AlAuS2(010) surface [P2/c], 14.1 Å film by DFT (r2SCAN) => calculated band-gap energy 1.75 eV
TiCoSn [P63/mmc] by r2SCAN+rVV10 => calculated band-gap energy 0.00 eV
NiPdPtMo [P4mm] by DFT-PBEsol => calculated band-gap energy 0.00 eV
ZrSSe [P2/m] by HSE06+D3 => calculated band-gap energy 1.16 eV; vs experiment: ZrSSe (P-3m1): band gap = 1.46 eV (single crystal, n-type, approximate)
RhSbO4(010) surface [P21/c], 6.9 Å film by r2SCAN+rVV10 => calculated band-gap energy 0.64 eV
Pd3PtMg2(010) surface [Cmmm], 6.1 Å film by optPBE-vdW => calculated band-gap energy 0.00 eV
CuCr2Ti2Te8 [Imm2] by PBEsol+DMFT => calculated band-gap energy 0.00 eV
NiCs2Br5(100) surface [I4mm], 7.5 Å film by hybrid DFT (HSE06) => calculated band-gap energy 1.24 eV
RuB [P-6m2] by hybrid DFT (HSE06) => calculated band-gap energy 0.00 eV
Ni4Co3Mo [I4/mmm] by HISS => calculated band-gap energy 0.00 eV
Ni5Pt2(100) surface [C2/m], 7.9 Å film by hybrid DFT (HSE06) => calculated band-gap energy 0.00 eV
Cu3AgAl4O8 [R-3m] by DD-PBE0 => calculated band-gap energy 3.49 eV
Mo2W2Ta3(010) surface [P-1], 17.9 Å film by r2SCAN+SOC => calculated band-gap energy 0.00 eV
LiGaO2 [R3m] by evGW@r2SCAN => calculated band-gap energy 3.87 eV; vs experiment: LiGaO2 (orthorhombic, Pna21): band gap = 5.6 eV
GaBa(100) surface [I4/mmm], 3.7 Å film by DFT-PBEsol => calculated band-gap energy 0.00 eV
Nb3TaAg4O12 [Im-3m] by hybrid DFT (HSE06) => calculated band-gap energy 2.89 eV
Cu3Au-type InMg3 by HSE12s => calculated band-gap energy 0.00 eV; vs experiment: band gap = 0 eV (AuCu3 type, a metal, no gap)
WCr3, (110) film, about 8 Å thick, with Fe for the outermost Cr by DFT (LDA) => calculated band-gap energy 0.00 eV
Sr2PtZn [P21/m], (010) surface, 4.4 Å film by r2SCAN+SOC => calculated band-gap energy 0.00 eV
Sr3Al2Ge4 [C2/m] by hybrid DFT (HSE06) => calculated band-gap energy 0.00 eV
barium cobaltate(100) surface [Cmcm], 11.4 Å film by DFT (r2SCAN) (remark: doubtful: the gap is so narrow that the bands may be crossed or inverted) => calculated band-gap energy 0.07 eV
Mo4Zr(100) surface [I4/m], 14.3 Å film by DFT (LDA) => calculated band-gap energy 0.00 eV
GaCuSeTe [I212121] by evGW@r2SCAN => calculated band-gap energy 0.89 eV; vs experiment: GaCuSeTe (I-42d): band gap = 1.5 eV (film, optical transmittance and reflectance)
PtRh2(001) surface [I4/mmm], 11.5 Å film by HSE12 => calculated band-gap energy 0.00 eV
Rh2BaGe2 [I4/mmm] by PBEsol+DMFT => calculated band-gap energy 0.00 eV
PdTiZr(101) surface [P4/mmm], 12.2 Å film by hybrid DFT (HSE06) => calculated band-gap energy 0.00 eV
BaSr2TeS2 [Cc] by HSE12s => calculated band-gap energy 2.70 eV
Zn2BaAsSb [P4/nmm] by DFT (r2SCAN) => calculated band-gap energy 0.00 eV
theta-TaN [P-6m2], (11-20) surface, 5.9 Å film by DFT (r2SCAN) => calculated band-gap energy 0.00 eV; vs experiment: bulk TaN (ε, hexagonal, P-62m): band gap = 0 eV (a metal, no gap)
Ba4Mg5Y, (110) film, about 12 Å thick (on the ordered crystal's own axes), with Ca for the outermost Ba by hybrid DFT (HSE06) => calculated band-gap energy 0.00 eV
PtNb2Zr [Ama2] by hybrid DFT (HSE06) => calculated band-gap energy 0.00 eV
Al2PdPtBa(110) surface [Cmme], 4.5 Å film by HISS => calculated band-gap energy 0.00 eV